First-principles data

Compound & Symmetry & System & Method & Remark & Result & measured \\
\hline
MoS3 (molybdenum sulfide) & Imma & - & DFT-PBEsol & - & cell volume per atom 19 Å3/atom & - \\
FeIr3Ni2Si3 (iron iridium nickel silicide) & P3m1 & - & DFT-PBEsol & - & formation enthalpy -0.3 eV/atom & - \\
perovskite NaSbO3 & - & - & WC & - & calculated lowest direct bandgap 1.457 eV & NaSbO3 (ilmenite, R-3): band gap 3.6 eV \\
AlTaO4 (aluminum tantalum oxide) & P-4m2 & - & DFT-PBE & - & cell volume per atom 10 Å3/atom & AlTaO4 (C2/m): volume 11.73 Å³/atom (diffraction) \\
3R-NbS2 & - & - & DFT (LDA) & - & density of states within about 0.2 eV of the Fermi energy 0.858 states/eV per atom; avg. Fermi velocity v_F 2.552 10⁵ m/s & - \\
θ-Al2O3 & C2/m & - & PET-OMAD-S (machine-learned potential) & - & cell volume per atom 9 Å3/atom & volume 9.37 Å³/atom (diffraction) \\
fluorite-type Ga2Au & - & - & DFT-PBE & - & bulk modulus B_0 70 GPa & - \\
Cs3SbAsCl9 & P3m1 & - & PET-OMat-S (machine-learned potential) & - & bulk modulus B_0 10 GPa & - \\
rock-salt AgF & - & - & DFT-PBEsol & doubtful & density of states within about 0.2 eV of the Fermi energy 0.228 states/eV per atom & - \\
MgTaNbO6 & P42nm & +2.25% biaxial strain in the (001) plane, other dimensions held & mBJ & - & calculated electronic band gap 3.3 eV & - \\
MnZnTe2 (manganese zinc telluride) & R3m & - & DFT (LDA) & not the ground state & lattice parameter a 4.274 Å; lattice constant c 21.06 Å; crystallographic density D_x 5.613 g cm⁻³; mean nearest-neighbour distance 2.615 Å & - \\
NaLi2Bi3S6 (sodium lithium bismuth sulfide) & C2/m & +3% isotropic strain within the (010) plane & DFT-PBE & - & lowest zone-center optical phonon frequency (negative if imaginary) -103.3 cm^-1; orientationally averaged electronic relative permittivity ε_r,∞ 8.827; isotropically averaged refractive index n(λ → ∞) 2.971 & - \\
Pb2ZrTiO6 (lead zirconium titanium oxide) & P4/mmm & - & DFT-PBE & - & cell volume per atom 14 Å3/atom & - \\
Ni-Al compound NiAl & P-6m2 & - & DFT-PBEsol & - & in-plane ρλ product 13.94 10⁻¹⁶ Ω m²; ρλ along the c-axis 6.348 10⁻¹⁶ Ω m² & - \\
Mo-Ag compound MoAg & Cmmm & -1.2% isotropic strain within the (010) plane & LAK & - & density of states within about 0.2 eV of the Fermi energy 0.733 states/eV per atom; avg. Fermi velocity v_F 5.553 10⁵ m/s & - \\
CsLuCl4 & R-3m & - & SevenNet-l3i5 (machine-learned potential) & - & cell volume per atom 32 Å3/atom & - \\
Ag-Cu-In compound AgCu6In5 & P3m1 & at 8 GPa & DFT-PBEsol & - & density of states within about 0.4 eV of the Fermi energy 0.331 states/eV per atom & - \\
InBPSb & Pmm2 & - & PET-MAD-S 1.6 (machine-learned potential) & - & bulk modulus B_0 67 GPa & - \\
SnGe3Te4 & Cm & - & PET-OMat-S (machine-learned potential) & - & cell volume per atom 30 Å3/atom & - \\
PbMgFeH6 (lead magnesium iron hydride) & F-43m & - & SevenNet-0 (machine-learned potential) & - & formation enthalpy -0.1 eV/atom & - \\
Si4Ge2CSn & P3m1 & ordered P3m1 structure with 8% unlike-atom pairs & DFT (r2SCAN) & doubtful: it includes the strain energy of another functional's geometry & relative energy vs. the P3m1 ordering with 31% heteroatomic pairs -53.06 meV atom⁻¹ & - \\
Hf3TiS4Se4 & P3m1 & - & PET-MAD-S 1.6+D3(BJ) (machine-learned potential) & - & bulk modulus B_0 29 GPa & - \\
Ba2NaRuO6 (barium sodium ruthenium oxide) & Fm-3m & - & SevenNet-0 (machine-learned potential) & - & Hill-averaged shear modulus G_H 35.17 GPa; aggregate Young's modulus Y (VRH) 91.51 GPa; C11 123.6 GPa; C12 53.02 GPa; C44 35.09 GPa; Hill-averaged Poisson ratio 0.301 & - \\
LaYV2O6 (lanthanum yttrium vanadium oxide) & P4/mmm & - & PBEsol+U & not the ground state; doubtful & electron spin polarization in an energy window around E_F 42.51 %; maximum atom-resolved spin moment 0.913 μ_B & - \\
Si & Cmcm & - & LAK & - & calculated electronic band gap 0.0 eV & Si (phase not stated): band gap 1.1 eV (indirect, bulk) \\
K2TaVO6 (potassium tantalum vanadium oxide) & P4/mmm & - & PET-MAD-S 1.6 (machine-learned potential) & - & Hill-averaged shear modulus G_H 129.5 GPa; aggregate Young's modulus Y (VRH) 315.5 GPa; C11 403.0 GPa; C12 83.34 GPa; C13 78.89 GPa; C33 392.1 GPa & - \\
WMoO6 & - & sheet & DFT-PBEsol & doubtful & electron affinity (EA) 7.0 eV & - \\
HfWO5 (hafnium tungsten oxide) & Pmn2_1 & - & DFT-PBEsol & doubtful & directionally averaged hole effective mass (harmonic mean) 1.433 m₀ & - \\
TlPbI3 (thallium lead iodide) & Cmcm & applied [001]–[100] shear of +4.5% & DFT (LDA) & - & electron band mass 0.35 m₀ & - \\
CuBiO2 (copper bismuth oxide) & P3m1 & - & PBE+D3 & - & electron band mass 0.54 m₀ & - \\
MoNbCN & P3m1 & - & DFT-PBE & without LO-TO splitting & highest phonon wavenumber at q = 0 (without LO–TO splitting) 683 cm^-1 & - \\
bronze-phase TiO2 & - & +2% [010] uniaxial strain & DFT-PBE & - & directionally averaged hole effective mass (harmonic mean) 3.600 m₀; strain-induced change in total energy 3.225 meV atom⁻¹; longitudinal stress in uniaxial tension (+) or compression (−) 4.402 GPa & unstrained TiO2 (anatase, I41/amd): hole mass 0.8 m_e \\